[PBEsol] Au1 Ni1 Sn2 (space group P-31m): crystallographic density D_x = 10.51 g/cc, mean nearest-neighbor separation = 2.647 Å, lattice parameter a = 7.179 Å, c = 5.239 Å, average distance from the Ni site to its 8 nearest neighbors = 2.691 Å
[r2SCAN] As2 Sn1 Te4 (space group I-4m2): crystallographic density D_x = 6.150 g/cc, mean nearest-neighbor separation = 2.904 Å, lattice parameter a = 5.950 Å, c = 11.88 Å, average distance from the As site to its 6 nearest neighbors = 2.948 Å
[PBEsol] cubic K₂SnBr₆ (space group Fm-3m), under biaxial strain of +1.5% in the (001) plane: crystallographic density D_x = 3.813 g/cc, mean nearest-neighbor separation = 2.857 Å, distance from tin to the closest atom in its first coordination shell = 2.604 Å, longest Sn bond length in the first coordination shell = 2.618 Å, perpendicular strain ε_⊥ along the (001) normal = -1.724 % [measured: unstrained K2SnBr6 (phase not stated): density 3.783 g/cm³]
[PBEsol] K2 O6 Ta1 V1 (space group P4/mmm): crystallographic density D_x = 5.686 g/cc, mean nearest-neighbor separation = 2.075 Å, lattice parameter a = 3.912 Å, c = 7.747 Å, average distance from the V site to its 6 nearest neighbors = 1.926 Å
[PBE] O3 Sr1 Ti1 (space group P4mm): crystallographic density D_x = 4.945 g/cc, mean nearest-neighbor separation = 2.080 Å, lattice parameter a = 3.935 Å, c = 3.980 Å, average distance from the Sr site to its 12 nearest neighbors = 2.794 Å [measured: O3 Sr1 Ti1 (perovskite, Pm-3m): density 5.12 g/cm³ (from unit-cell volume)]
[PBE] Li5 S5 Ta1 (space group C2/m): crystallographic density D_x = 3.097 g/cc, mean nearest-neighbor separation = 2.439 Å, lattice parameter a = 12.08 Å, unit cell dimension b = 4.891 Å, c = 7.208 Å, ∠(a, c) of the conventional cell = 108.8 °
[LDA] RbLaO2 (space group R-3m): crystallographic density D_x = 5.703 g/cc, mean nearest-neighbor separation = 2.551 Å, lattice parameter a = 3.683 Å, c = 19.07 Å, average distance from the Rb site to its 6 nearest neighbors = 2.926 Å [measured: a = 3.739, c = 19.64 Å (diffraction)]
[PBEsol] Fe1 Pt2 (space group I4/mmm): crystallographic density D_x = 17.70 g/cc, mean nearest-neighbor separation = 2.624 Å, lattice parameter a = 2.717 Å, c = 11.34 Å, average distance from the Pt site to its 12 nearest neighbors = 2.728 Å
[LDA] ordered BaZr₀.₅Ti₀.₅O₃ (space group Fm-3m): crystallographic density D_x = 6.362 g/cc, mean nearest-neighbor separation = 2.158 Å, lattice parameter a = 8.104 Å, average distance from the Ba site to its 8 nearest neighbors = 2.866 Å
[PBEsol] ordered Cd₀.₂₅Zn₀.₇₅Te (space group Pm): crystallographic density D_x = 5.765 g/cc, mean nearest-neighbor separation = 2.648 Å, lattice parameter a = 7.172 Å, unit cell dimension b = 4.350 Å, c = 7.560 Å, ∠(a, c) of the conventional cell = 90.03 °
[PBE] bct Sn (space group I4/mmm): crystallographic density D_x = 7.060 g/cc, mean nearest-neighbor separation = 3.347 Å, lattice parameter a = 3.555 Å, c = 4.419 Å, average distance from the Sn site to its 12 nearest neighbors = 3.416 Å [measured: a = 3.182, c = 5.831 Å (diffraction); Sn (phase not stated): density 7.3 g/cm³ (293 K, higher of two allotrope values)]
[PBE] GeZr2O6 (space group Immm): crystallographic density D_x = 6.088 g/cc, mean nearest-neighbor separation = 2.140 Å, lattice parameter a = 3.556 Å, unit cell dimension b = 5.043 Å, c = 10.68 Å, average distance from the Ge site to its 8 nearest neighbors = 2.129 Å
[PBE] Bi1 Rb1 Tl2 (space group Fm-3m), under biaxial strain of +1.6% in the (001) plane: crystallographic density D_x = 8.103 g/cc, mean nearest-neighbor separation = 3.605 Å, distance from bismuth to the closest atom in its first coordination shell = 3.605 Å, longest Bi bond length in the first coordination shell = 3.605 Å, perpendicular strain ε_⊥ along the (001) normal = -2.056 %
[PBEsol] Ge4 Pt1 Se3 Te2 (space group R3m): crystallographic density D_x = 7.416 g/cc, mean nearest-neighbor separation = 2.761 Å, lattice parameter a = 4.003 Å, c = 47.33 Å, average distance from the Pt site to its 3 nearest neighbors = 2.658 Å
[PBEsol] Hg6 Se1 Te5 (space group P3m1): crystallographic density D_x = 7.860 g/cc, mean nearest-neighbor separation = 2.784 Å, lattice parameter a = 4.567 Å, c = 22.46 Å, average distance from the Hg site to its 4 nearest neighbors = 2.802 Å
[LDA] B2 VRu, under biaxial strain of -1% in the (001) plane: crystallographic density D_x = 9.887 g/cc, mean nearest-neighbor separation = 2.550 Å, distance from ruthenium to the closest atom in its first coordination shell = 2.550 Å, longest Ru bond length in the first coordination shell = 2.550 Å, perpendicular strain ε_⊥ along the (001) normal = 1.373 %
[PBE] Al2 N3 Sc1 (space group Cmc2₁): crystallographic density D_x = 3.321 g/cc, mean nearest-neighbor separation = 1.935 Å, lattice parameter a = 9.880 Å, unit cell dimension b = 5.682 Å, c = 5.021 Å, average distance from the Sc site to its 4 nearest neighbors = 2.127 Å
[PBE] zinc-blende CdS (space group F-43m), +2% biaxial strain in the (001) plane: crystallographic density D_x = 4.562 g/cc, mean nearest-neighbor separation = 2.577 Å, distance from sulfur to the closest atom in its first coordination shell = 2.577 Å, longest S bond length in the first coordination shell = 2.577 Å, perpendicular strain ε_⊥ along the (001) normal = -2.877 % [measured: unstrained CdS (cubic, F-43m): density 4.83 g/cm³ (298 K)]
[PBE+D3(BJ)] Cd1 O2 Sn1 (space group P4mm): crystallographic density D_x = 6.414 g/cc, mean nearest-neighbor separation = 2.221 Å, lattice parameter a = 3.968 Å, c = 4.326 Å, average distance from the Cd site to its 4 nearest neighbors = 2.243 Å
[PBE+D3(BJ)] ordered MoS₁.₂₅Se₀.₇₅ (space group Pm), Pm chemical order, 55% hetero-pairs: crystallographic density D_x = 5.946 g/cc, mean nearest-neighbor separation = 2.429 Å, lattice parameter a = 5.524 Å, unit cell dimension b = 3.195 Å, c = 12.36 Å, ∠(a, c) of the conventional cell = 90.47 °
[LDA] ordered InSb₀.₇₅P₀.₂₅ (space group P-43m), -1.5% strain applied along the [110] axis: crystallographic density D_x = 5.736 g/cc, mean nearest-neighbor separation = 2.648 Å, distance from antimony to the closest atom in its first coordination shell = 2.763 Å, longest Sb bond length in the first coordination shell = 2.775 Å, average transverse strain = 0.443 %
[PBEsol] B2 BeTi: crystallographic density D_x = 3.853 g/cc, mean nearest-neighbor separation = 2.516 Å, lattice parameter a = 2.905 Å, average distance from the Ti site to its 8 nearest neighbors = 2.516 Å [measured: a = 2.94 Å (B2, CsCl type, metastable phase, approximate stoichiometry)]
[r2SCAN] SnGe2O6 (space group C2), C2 order with 33% unlike pairs: crystallographic density D_x = 4.569 g/cc, mean nearest-neighbor separation = 1.793 Å, lattice parameter a = 8.774 Å, unit cell dimension b = 5.015 Å, c = 11.89 Å, ∠(a, c) of the conventional cell = 90.17 °
[rev-vdW-DF2] ordered Mo₀.₅W₀.₅Te₂ (space group P-6m2): crystallographic density D_x = 8.609 g/cc, mean nearest-neighbor separation = 2.734 Å, lattice parameter a = 3.535 Å, c = 14.09 Å, average distance from the W site to its 6 nearest neighbors = 2.737 Å